Simulation summary

formula, space group, system, method, result, experiment
SnGeS₄, -, freestanding sheet, PBEsol, lattice constant a 3.518 Å; lattice constant b 6.110 Å; height between the outermost atoms 2.901 Å, -
As₂Se₃, "P2₁/c, #14", -, PBE+D3(BJ), lattice constant a 4.059 Å; lattice constant b 9.678 Å; lattice constant c 12.81 Å; density 5.365 g/cm³; mean distance to the nearest neighbour 2.441 Å; β of the conventional cell 107.9 °, "a = 4.284 Å (X-ray diffraction, on the paper's own axes), density 4.85 g/cm³ (monoclinic, single crystal, 293 K)"
3R-NbS2, R3m, -, PBE+D3(BJ), lattice constant a 3.298 Å; lattice constant c 17.62 Å; density 4.714 g/cm³; mean distance to the nearest neighbour 2.464 Å; mean spacing of the layers 5.873 Å, "a = 3.33, c = 17.81 Å (rhombohedral), density 4.4 g/cm³ (rhombohedral, 298 K)"
AgF, Pm-3m, -, PBEsol, lattice constant a 2.952 Å; density 8.189 g/cm³; mean distance to the nearest neighbour 2.557 Å; mean distance from Ag to its 8 nearest neighbours 2.557 Å, AgF (Fm-3m): density 7.076 g/cm³ (293 K)
InBP₂, "R3m, #160", "point defect Hg_In, 1/7 substitution", PBE, lattice constant a 3.636 Å; lattice constant c 19.11 Å; mean distance from the doped site to its 4 nearest neighbours 2.488 Å; change in volume per atom -1.388 %, -
InGaAlSb3, P3m1, -, PBEsol, lattice constant a 8.877 Å; lattice constant c 10.85 Å, -
zinc-blende GaP, "F-43m, #216", "point defect O_P, 1/16 substitution", PBE, lattice constant a 5.465 Å; mean distance from the doped site to its 4 nearest neighbours 2.164 Å; change in volume per atom -2.181 %, -
SiGe, "I2₁2₁2₁, #24", "point defect Sb_Si (site 2 of 2), 1/16 substitution", r²SCAN, lattice constant a 5.593 Å; lattice constant b 5.593 Å; lattice constant c 11.11 Å; mean distance from the doped site to its 4 nearest neighbours 2.597 Å; change in volume per atom 1.817 %, -